CeTi2O6 (C2/m): calculated and measured properties

Band gap: calculated: r2SCAN+rVV10 2.29 eV; DFT (r2SCAN) 2.24 eV; r2SCAN+U 2.25 eV; DFT (PBE) 1.90 eV; PBE0 4.61 eV; HSE06 with spin-orbit coupling 3.62 eV; hybrid DFT (HSE06) 3.80 eV | lab: 2.7 eV
Formation energy: calculated: DFT (PBE) -3.175 eV/atom; PBE0 -3.316 eV/atom; DFT (r2SCAN) -3.452 eV/atom; r2SCAN+U -3.466 eV/atom; r2SCAN+rVV10 -3.496 eV/atom | lab: -2949 kJ/mol, or -3.396 eV/atom (formation enthalpy, 298 K, oxide melt drop solution calorimetry)